We ran GGA-PBE on cubic Mn₃SnC (Pm3̄m) and found that its average volume per atom is 11.8 A^3/atom.

When rhombohedral ScAl₃O₆ (R32) (R32 order with 38% unlike pairs) is calculated with SevenNet-0 (machine-learned potential), the energy relative to the R3 ordering is 2.547 meV per atom.

When B2 TiRu (Pm3̄m) (-2.4% biaxial strain in the (001) plane) is calculated with r²SCAN, the D(E) averaged from about 0.2 eV below to about 0.2 eV above E_F is 0.231 states/eV per atom, the mean Fermi speed is 7.592 10⁵ m/s, the E(ε) − E(0) is 29.17 meV per atom and the mean biaxial stress (tension positive) is -13.16 GPa.

When 15R-ZnS (R3m) is calculated with PBE+D4 (remark: doubtful: it includes the strain energy of another functional's geometry), the formation energy per atom is -0.94 eV/atom. In experiments on ZnS (cubic, F-43m), the formation enthalpy is -205.2 kJ/mol (298 K).

When Ga3Al2PAs4 (R3m) (-2% uniaxial strain along [0001]) is calculated with GGA-PBE, the avg. transverse strain ε_T is 0.391 %.

When AuAlAsI (R3m) (+1.6% biaxial strain in the (0001) plane) is calculated with HSE06@PBE, the calculated bandgap energy is 1.62 eV.

When a sheet of CuBr2 is calculated with r2SCAN+rVV10 (remark: doubtful: it relaxed to a cell whose proportions differ from the given one's by over 8%), the electron affinity (EA) is 5.98 eV.

When hexagonal LaAgZn (P6̄m2) is calculated with PET-OMat-S (machine-learned potential), the min. optical phonon freq. at Γ (imag. as negative) is 95.75 cm⁻¹.

We ran GGA-PBEsol on Mg2SeS (P4/mmm) and found that its formation energy per atom is -1.36 eV/atom.

We ran GGA-PBE on zinc-blende CdS and found that its ν (Hill average) is 0.354, its longitudinal sound velocity v_l (polycrystalline) is 4.086 km/s, its polycrystalline shear wave velocity is 1.943 km/s and its elastic-constant Debye temperature T_D is 219.3 K. As measured, CdS (P63mc) has a Poisson's ratio of 0.364 (isotropic average of measured elastic constants), a longitudinal speed of sound of 4.5 km/s (single crystal, 300 K, piezoelectrically active mode) and a transverse speed of sound of 1.8 km/s (300 K). As measured, CdS (wurtzite, P63mc) has a Debye temperature of 219.32 K (from elastic constants).

We ran rigid-ion Morse (force field) on Ba2ZrTiO6 (Pmm2) (at 12 GPa) (remark: doubtful) and found that its average volume per atom is 13.0 A^3/atom.

When monoclinic Rb₆GaAlO₆ (Cm) (-3.6% biaxial strain in the (001) plane) is calculated with PBE+D3, the electron band mass is 0.37 m_0.

When fcc Ca is calculated with PET-OMAD-S (machine-learned potential), the average volume per atom is 40.5 A^3/atom. In experiments on it, the volume is 43.93 Å³/atom (298 K, diffraction).

When an isolated sheet of NiSe is calculated with GGA-PBEsol, the min. optical phonon freq. at Γ (imag. as negative) is 101.6 cm⁻¹.

We ran MACE-MPA-0 (machine-learned potential) on beta-HgS (F4̄3m) and found that its longitudinal sound velocity v_l (polycrystalline) is 3.105 km/s, its polycrystalline shear wave velocity is 1.459 km/s and its elastic-constant Debye temperature T_D is 162.7 K. Experimentally, HgS (cinnabar, P3121) has a longitudinal speed of sound of 2.4 km/s and a transverse speed of sound of 1.27 km/s. Experimentally, HgS (phase not stated) has a Debye temperature of 152 K (calorimetric, extrapolated to 0 K).

When hexagonal Hf₄AlGeC₂ (P6̄m2) is calculated with AM05, the formation energy per atom is -0.81 eV/atom.

We ran DFT-LDA on cubic Nb (Im3̄m) and found that its ρ is 9.035 g cm⁻³, its mean distance to the closest neighbouring atom is 2.810 Å, its lattice parameter a is 3.244 Å and its mean bond length between the Nb site and its 8 nearest neighbours is 2.810 Å. Measurements on it find a density of 8.57 g/cm³ (bc cubic, 293 K) and a = 3.3 Å (293 K, X-ray diffraction).

When rhombohedral Sn₃Ge₃N₈ (R3) (-0.8% biaxial strain in the (0001) plane) is calculated with GLLB-SC, the calculated bandgap energy is 1.90 eV.

When Ta2O5 (Cmmm) (+2.25% biaxial strain in the (001) plane) is calculated with r²SCAN, the calculated minimum direct energy gap is 3.318 eV. When unstrained Ta2O5 (Amm2) is measured, the band gap is 4.0 eV (powder, diffuse reflectance).

When trigonal AlBN₂ (P3m1) (+3% biaxial strain in the (0001) plane) is calculated with GGA-PBEsol (remark: without LO-TO splitting), the maximum zone-center phonon frequency (no LO-TO splitting) is 1017 cm⁻¹.

We ran GLLB-SC on tetragonal Cs₂CdPbBr₆ (P4/mmm) (+3% biaxial strain in the (100) plane) and found that its calculated bandgap energy is 1.51 eV.

We ran optB86b-vdW on tetragonal RuFeAl₂ (P4/mmm) (at 2 GPa) and found that its D(E) averaged from about 0.2 eV below to about 0.2 eV above E_F is 0.949 states/eV per atom, its mean Fermi speed is 3.479 10⁵ m/s and its degree of spin polarisation around E_F is -46.28 %.

When tetragonal RhCu₂ (I4/mmm) is calculated with rSCAN (remark: doubtful), the net magnetization is 0.22 μB/atom.

We ran r²SCAN on trigonal Ti₂Si₃C₅ (P3m1) (at 5 GPa) and found that its calculated bandgap energy is 1.42 eV.